Simulation summary

Experiment gives KTaO3 (Pm-3m) a band gap of 3.5 eV (powder, diffuse reflectance). Within B3LYP, KTaO3 (Pm-3m) (on the r2SCAN structure) is found to have a theoretical band gap of 3.93 eV. Experimentally, CuGeO3 (dehydrated dioptase type, R-3) has a band gap of 3.47 eV (powder, 300 K, UV-VIS reflectance). orthorhombic CuGeO₃ was studied in hybrid DFT (HSE06), where its theoretical least direct gap equals 4.18 eV.